{"formula": "Hf5MoFe4", "sg": "P4/mmm", "case": "(110) facet, t_film = 6.6 Å", "xc": "DFT (r2SCAN)", "surface energy γ [J/m²]": 2.19}
{"formula": "calcium metavanadate (CaV2O6)", "sg": "C2/m", "case": "Cr_{V}, Cr doping level: 25%", "xc": "DFT (r2SCAN)", "computed width of the largest electronic gap close to E_F [eV]": 1.313, "computed E_gap (HOMO-LUMO) [eV]": 1.251}
{"formula": "Pt4Ag", "sg": "C2/m", "xc": "vdW-DF-cx", "density of states N(E) averaged over approximately E_F ± 0.4 eV [states/eV per atom]": 1.212}
{"formula": "SrGa5", "sg": "P6/mmm", "xc": "optB88-vdW", "remark": "doubtful: it includes the strain energy of another functional's geometry", "heat of formation [eV/atom]": -0.28}
{"formula": "K2HfTaO6", "sg": "Fm-3m", "case": "V_{K}^×, vs. pure elements, 40 atoms/cell", "xc": "DFT (r2SCAN)", "energy of formation [eV]": 5.22}
{"formula": "LaSn2Sb", "sg": "P4/mmm", "case": "Cd substituting for Sb, 1 in 8", "xc": "r2SCAN+D3(BJ)", "density of states N(E) averaged over approximately E_F ± 0.4 eV [states/eV per atom]": 0.556}
{"formula": "ilmenite zinc tin trioxide", "case": "(10-11) facet, t_film = 17.5 Å", "xc": "DFT (PBEsol)", "computed min. direct gap [eV]": 1.281, "experiment": "bulk ZnSnO3 (R-3): optical gap = 3.7 eV (at an unstated temperature, by optical absorption)"}
{"formula": "BaSrZrMnO6", "sg": "F-43m", "xc": "hybrid DFT (HSE06)", "remark": "not the ground state", "isotropic aggregate V_S [km/s]": 4.285, "elastic Debye temperature θ_D [K]": 607.0}
{"formula": "Nb5Se4", "sg": "I4/m", "case": "Ca_{Nb} (12-fold site), 1/15 substitution", "xc": "DFT (LDA)", "remark": "doubtful: it includes the strain energy of another functional's geometry", "substitution energy [eV]": 1.33}
{"formula": "MoNi8", "sg": "I4/mmm", "case": "Mo_{Ni}^× (next to 2 Mo and 10 Ni), 27-atom simulation cell, Mo-rich chemical potentials", "xc": "DFT (r2SCAN)", "energy of formation [eV]": 0.63}
{"formula": "Sr5Sn3", "sg": "Fmmm", "case": "Si_{Sn} (8-fold site), 1/12 substitution", "xc": "DFT (r2SCAN)", "unit cell dimension a [Å]": 12.10, "unit-cell edge length b [Å]": 12.11, "c lattice constant [Å]": 16.43, "average distance from the impurity site to the 8 nearest atoms [Å]": 3.515, "volume change per atom [%]": -1.072}
{"formula": "LaPbSbO6", "sg": "P312", "xc": "hybrid DFT (HSE06)", "unit cell dimension a [Å]": 5.448, "c lattice constant [Å]": 5.178, "ρ [g/cm³]": 7.035, "mean distance to the closest neighbouring atom [Å]": 2.061, "shortest interatomic distance [Å]": 1.990}
{"formula": "Ti3SnN", "sg": "Cmcm", "case": "neutral Sn vacancy, 30-atom cell", "xc": "TASK", "density of states N(E) averaged over approximately E_F ± 0.4 eV [states/eV per atom]": 0.618}
{"formula": "In5Al3As4Sb4", "sg": "R3m", "case": "O_{i}^×, vs. pure elements, 48 atoms/cell", "xc": "r2SCAN+rVV10", "remark": "doubtful: it includes the strain energy of another functional's geometry", "energy of formation [eV]": -1.13}
{"formula": "Au3AgIn5", "sg": "I-4m2", "case": "(100) surface, 9.2 Å film", "xc": "hybrid DFT (HSE06)", "density of states N(E) averaged over approximately E_F ± 0.2 eV [states/eV per atom]": 0.349}
{"formula": "Mn2PtPd", "sg": "Pmmm", "case": "(110) facet, t_film = 4.4 Å", "xc": "PBEsol+SOC", "remark": "not the ground state", "surface energy γ [J/m²]": 1.59}